Computed values

We ran r2SCAN+rVV10 on Sc2Rh6B (Fm-3m) and found that its volume is 13.9 Å³/atom.

We ran r2SCAN+rVV10 on LaSn5 (Pmma) and found that its energy of formation is -0.35 eV/atom.

We ran r2SCAN+D4 on orthorhombic SiAs2 (Pbam) and found that its net moment is 0.00 μB/atom.

We ran r2SCAN on a (001) slab of Ti4C3 (C2/m) and found that its surface energy is 2.43 J/m2.

We ran r2SCAN on a (100) slab of K3PdHg2 (Pnma) and found that its surface energy is 0.25 J/m2.

We ran r2SCAN on an interstitial sodium atom (Na_i) in Gd3Y13O24 (P1) and found that its binding energy of one added Na atom is -2.57 eV, its voltage for one added Na atom is -2.57 V, its volume that one added Na atom takes up is 7.2 Å³ and its change of the cell's net moment with one Na atom added is -1 μB.

We ran HSE06 on CaHgF4 (P4/mmm) and found that its calculated least direct gap is 4.49 eV.

We ran HSE06 on Li6V2O7 (P-1) and found that its calculated band gap is 2.97 eV.

When Zr4Ta2C5 (C2/m) is calculated with PBEsol, the shear modulus is 157 GPa and the Young's modulus is 383 GPa.

When SrCa3Ni4(SO4)8 (C2) is calculated with HSEsol, the density is 3.48 g/cm³ and the energy above competing phases is 12 meV/atom.

We ran r2SCAN on MnP-type IrSi and found that its bulk modulus is 228 GPa.

When perovskite CaCrO3 is calculated with HSE06, the largest atomic moment is 1.62 μB, the magnetisation is 0.00 T and the lead of parallel spins over the best other order is -27 meV per magnetic atom. In experiments on CaCrO3 (Pnma), the ordered moment is 1.38 μB (orthorhombic GdFeO3-type perovskite, powder, for Cr, 1.8 K, zero-field muon spin rotation).

When Ta3NbCo2 (Fmm2) is calculated with r2SCAN, the net moment is 0.00 μB/atom.

When a (331) slab of MgNi2Sn (Fm-3m) (NM calculation) is calculated with r2SCAN, the work function is 4.04 eV.

When Rh3SbTe (Cmcm) is calculated with r2SCAN+rVV10, the surface energy of the lowest termination of the easiest face is 0.86 J/m² and the work function of the lowest termination of the easiest face is 4.68 eV.

We ran DD-r2SCANH with spin-orbit coupling on CuZn2GaTe4 (I-42m) and found that its calculated band gap is 1.56 eV.